Q: What does r²SCAN give for AgTe2 (Pa-3)?
A: The Allen-Dynes logarithmic average frequency ω_ln calculated with the r2SCAN functional is 6.9 meV, the r2SCAN London penetration depth λ_L in the clean limit is 76 nm, the coherence length ξ of the defect-free superconductor calculated with the r2SCAN functional is 130 nm, the superconducting gap variation over the Fermi surface (r2SCAN) is 29 % and the twice the first moment of the Eliashberg function α²F(ω) in r2SCAN is 59 meV².

Q: What does DD-RSH-CAM with spin-orbit coupling give for Na2SnO2 (C2/c)?
A: The offset of the lowest direct gap above the band gap calculated with DD-RSH-CAM is 0.31 eV.

Q: What does r²SCAN give for Na5SiP3 (C2/m)?
A: The ΔE_f is -0.48 eV/atom.

Q: What does a calculation of masses (PBEsol's bands fitted to HSE06's, with spin-orbit coupling) give for Zn2GeSe4 (I-42m)?
A: The HSE06 Fermi surface complexity factor for electrons is 1.3, the conduction-band DOS effective mass from HSE06 is 0.45 m_e, the minimum eigenvalue of the electron effective mass tensor at the HSE06 level is 0.33 m_e, the HSE06 electron effective mass along the heaviest direction is 0.55 m_e, the smallest HSE06-calculated vertical energy difference between the electron band and the next band near the CB edge is 0.93 eV and the assured electron complexity factor (HSE06) is 0.9.

Task: estimate the isotropic Eliashberg theory in r2SCAN result for Mo2IrB2 (Immm).
Answer: superconducting critical temperature T_c (isotropic Migdal–Eliashberg, r2SCAN) 2.7 K

Task: estimate the r²SCAN result for Sc3Fe3SiAs2 (P-62m).
Answer: atomic volume 15.5 Å3/atom

Q: What does r2SCAN+rVV10 give for NbTe2Se (P2_1/m) (remark: the magnetic order is undecided)?
A: The site magnetic moment (max.) is 0.13 μB, the saturation magnetization is 0.02 T, the absolute DOS spin polarization at E_F is 28 % and the ferromagnetic stabilization energy relative to the lowest competing magnetic order is 1 meV per magnetic atom.

Task: estimate the HSE result for CsCu3O2 (P-3m1).
Answer: atomic volume 22.6 Å3/atom
As measured, CsCu3O2 (P-3m1) has a volume of 21.65 Å³/atom (diffraction).